{"compound": "scheelite-type SrMoO4", "space_group": "I41/a", "system": "+4.5% shear strain between [001] and [110]", "method": "HSEsol", "theoretical band gap [eV]": 5.14}
{"compound": "PbO", "system": "sheet, +1% biaxial strain in its plane", "method": "PBE", "electron affinity [eV]": 2.10}
{"compound": "Gd2CuO4", "space_group": "I4/mmm", "method": "r2SCAN+D3(BJ)", "volume [Å³ per atom]": 12.6, "experimental value": "volume = 12.85 Å³/atom (diffraction)"}
{"compound": "hexagonal Gd2O3", "space_group": "P-3m1", "system": "ε_biax = +2% in the (0001) plane", "method": "r2SCAN", "net magnetic moment [μB per atom]": 2.80}
{"compound": "WMoN2", "space_group": "P3m1", "system": "uniaxial strain ∥ [0001]: +1.5%", "method": "MACE-MPA-0 (machine-learned potential)", "lowest optical phonon at the zone centre (negative if imaginary) [cm⁻¹]": 83.52}
{"compound": "MoRu11", "space_group": "R32", "system": "ε = +1% along [1-100], all other strain components zero", "method": "PBE", "mean distance to the nearest neighbour [Å]": 2.656, "shortest distance from Ru to its first shell of neighbours [Å]": 2.646, "longest distance from Ru to its first shell of neighbours [Å]": 2.762}
{"compound": "InTaN2O", "space_group": "C2/m", "system": "at 12 GPa", "method": "PBEsol", "volume [Å³ per atom]": 11.5}
{"compound": "GdLaB12", "space_group": "P4/mmm", "method": "PBE+U", "formation energy [eV per atom]": -0.49}
{"compound": "hcp Cu", "system": "ε_biax = +3% in the (11-20) plane", "method": "PBE", "density of states within about 0.2 eV of the Fermi level [states/eV per atom]": 0.328, "mean Fermi velocity [10⁵ m/s]": 9.870, "energy relative to the unstrained cell [meV/atom]": 15.06, "mean in-plane stress, positive in tension [GPa]": 6.748}
{"compound": "CoCuGaSb", "space_group": "Pmc21", "system": "ε_biax = -1% in the (001) plane", "method": "PBEsol", "lattice constant a [Å]": 3.601, "lattice constant b [Å]": 5.805, "lattice constant c [Å]": 5.759, "density [g/cm³]": 8.661, "mean distance to the nearest neighbour [Å]": 2.437, "shortest distance from Ga to its first shell of neighbours [Å]": 2.359}
{"compound": "NiSi2", "space_group": "I4/mmm", "method": "r2SCAN", "density of states at the Fermi level [states/eV per atom]": 0.471, "mean Fermi velocity [10⁵ m/s]": 7.108, "energy relative to the fluorite structure [meV/atom]": 459.1}
{"compound": "Cs2CoSe2", "space_group": "Ibam", "method": "PBEsol", "remark": "not the ground state", "volume [Å³ per atom]": 33.4}
{"compound": "Pb2GaTaN4", "space_group": "P4mm", "system": "under 3 GPa pressure", "method": "CHGNet 0.3.0 (machine-learned potential)", "volume [Å³ per atom]": 15.2}
{"compound": "trigonal Te", "space_group": "P3221", "system": "+0.8% uniaxial strain along [11-20]", "method": "PBEsol", "mean transverse strain [%]": -0.216}
{"compound": "TiWAs2", "space_group": "Imm2", "system": "ε_biax = -0.5% in the (010) plane", "method": "PET-OMat-S (machine-learned potential)", "energy relative to the unstrained cell [meV/atom]": 0.616, "mean in-plane stress, positive in tension [GPa]": -1.151}
{"compound": "CuFeTa2O7", "space_group": "C2", "method": "PBEsol", "largest spin moment on one atom [μB]": 3.833}
{"compound": "HfTiSe2Te2", "system": "two-dimensional crystal", "method": "AM05", "formation energy [eV per atom]": -0.99}
{"compound": "LiNaBr2", "space_group": "P4/mmm", "method": "PET-OMAD-S (machine-learned potential)", "remark": "without LO-TO splitting", "highest zone-center phonon frequency [cm⁻¹]": 319}
{"compound": "alpha-Ga2O3", "system": "under biaxial strain of +3% in the (0001) plane, other dimensions fixed", "method": "HSE06@PBE", "theoretical band gap [eV]": 3.64, "experimental value": "unstrained Ga2O3 (α, corundum, R-3c): band gap = 5.1 eV"}
{"compound": "zircon-type ScPO4", "space_group": "I41/amd", "method": "PET-OMat-S (machine-learned potential)", "volume [Å³ per atom]": 10.8, "experimental value": "volume = 10.50 Å³/atom (diffraction)"}
{"compound": "SnGeS2", "space_group": "Pmn21", "system": "at 4 GPa", "method": "rVV10", "longest distance from S to its first shell of neighbours [Å]": 2.670, "change in volume [%]": -9.218}
{"compound": "Zn5Se4Te", "space_group": "I-4m2", "method": "PBEsol", "volume [Å³ per atom]": 23.5}
{"compound": "Sc2Hf3C4N", "space_group": "R3m", "method": "MACE-MPA-0 (machine-learned potential)", "lowest optical phonon at the zone centre (negative if imaginary) [cm⁻¹]": 70.78}
{"compound": "Ta2NbCo9", "space_group": "P4/mmm", "system": "ε = +1.5% along [110], all other strain components zero", "method": "PBE", "mean distance to the nearest neighbour [Å]": 2.573, "shortest distance from Nb to its first shell of neighbours [Å]": 2.573, "longest distance from Nb to its first shell of neighbours [Å]": 2.611}